Simulation summary

| Formula | Symmetry | Functional | Result | expt. |
|---|---|---|---|---|
| Li2NiMn3O8 | R-3m | r2SCAN+U | largest atomic moment 2.65 μB; magnetisation 0.60 T; lead of parallel spins over the best other order -27 meV per magnetic atom | LiNi0.5Mn1.5O4 (P4332): ordered moment 2.8 μB (for Mn, at 5 K, by neutron diffraction, on a powder); LiNi0.5Mn1.5O4 (alloy, spinel): saturation moment per atom 0.469 μB (4.2 K) |
| cubic NiCa8 | Fm-3m, no. 225 | DFT-PBE | volume 38 Å³ per atom | - |
| trigonal W2TlNaCs2O8 | P3m1, no. 156 | DFT-HSE06 | theoretical band gap 5.5 eV | - |
| tetragonal PtNaAs | P4/nmm, no. 129 | DFT-r2SCAN | formation energy -0.4 eV per atom | - |
| cubic perovskite TaNaO3 | - | DFT-r2SCAN | volume 12 Å³ per atom | volume 12.15 Å³/atom (diffraction) |
| trigonal PtMgTeO6 | P312, no. 149 | r2SCAN+rVV10 | density 6.72 g/cm³; energy above competing phases 118 meV/atom; cohesive energy 4.40 eV/atom | - |
| rhombohedral TaScMg2O6 | R3, no. 146 | DD-r2SCANH with spin-orbit coupling | theoretical band gap 7.2 eV | - |
| ZnAuF5 | P-1 | DFT-r2SCAN | density 6.08 g/cm³; energy above competing phases 11 meV/atom; cohesive energy 3.11 eV/atom | - |
| rhombohedral Pt3Si2S6 | R-3m, no. 166 | DFT-HSE06 | theoretical band gap 2.8 eV | - |
| graţianite (MnBi2S4) | - | r2SCAN+rVV10 | formation energy -0.6 eV per atom | - |
| monoclinic Mn2NiNaO6 | Cm, no. 8 | DFT-PBE | net magnetic moment 0.5 μB per atom | - |
| monoclinic HgRbF3 | C2/m, no. 12 | r2SCAN+rVV10 | volume 19 Å³ per atom | HgRbF3 (Pm-3m): volume 17.86 Å³/atom (diffraction) |
| monoclinic ScLiS2 | P2/m, no. 10 | DFT-r2SCAN | formation energy -2.0 eV per atom | - |
| monoclinic VK2AsO5 | Pm, no. 6 | DFT-HSE06 | theoretical least direct gap 2.72 eV | - |
| tetragonal Mn2HF3 | P-421m, no. 113 | r2SCAN+U | bulk modulus 81 GPa | - |
| monoclinic NiVO5As | C2/c, no. 15 | r2SCAN+U | density 4.70 g/cm³; energy above competing phases 46 meV/atom | - |